Calculated properties

Os$_{2}$Fe$_{4}$GaSn in Amm2, +2.4% biaxial strain in the (010) plane
functional: DFT-PBEsol
magnetic moment per atom: 1.26 μB/atom

Cd5 S1 Se1 Te3 in Cm, no. 8, +1.5% biaxial strain in the (001) plane
functional: DFT-HSE06
unit-cell parameter a: 23.72 Å
length of lattice vector b: 4.551 Å
c: 6.181 Å
D$_{calc}$: 5.455 g/cc
mean nearest-neighbour (NN) spacing: 2.701 Å
distance from cadmium to the closest atom in its first coordination shell: 2.573 Å

rock-salt YN in Fm$\bar{3}$m
functional: DSH
calculated direct gap E$_{g}$,dir: 1.627 eV
experiment: smallest direct gap 1.45 eV (powder, optical absorption edge)

sodium gallium telluride NaGaTe₂ in P4̄m2
functional: B1WC
calculated direct gap E$_{g}$,dir: 1.268 eV
median energy of optical transitions: 5.261 eV

Ba2Zn3 in R-3m
functional: DFT-r2SCAN
atomic volume: 33.4 A^3/atom

Cr$_{2}$Cu$_{2}$SbS$_{6}$ in C2/m, spins parallel
functional: DFT-PBEsol
magnetic moment per atom: 0.45 μB/atom

CoNi$_{7}$ in Fm$\bar{3}$m, -1% biaxial strain in the (001) plane
functional: DFT-PBEsol
atomic volume: 10.3 A^3/atom

RbSeO$_{2}$F in P2$_{1}$/m, -0.8% biaxial strain in the (001) plane
functional: DFT-HSE06
calculated direct gap E$_{g}$,dir: 5.207 eV
reciprocal of the direction-averaged inverse hole effective mass: 3.586 m₀
strain energy: 0.563 meV/atom
average in-plane stress (σ$_{xx}$ + σ$_{yy}$)/2 (tensile > 0): -0.346 GPa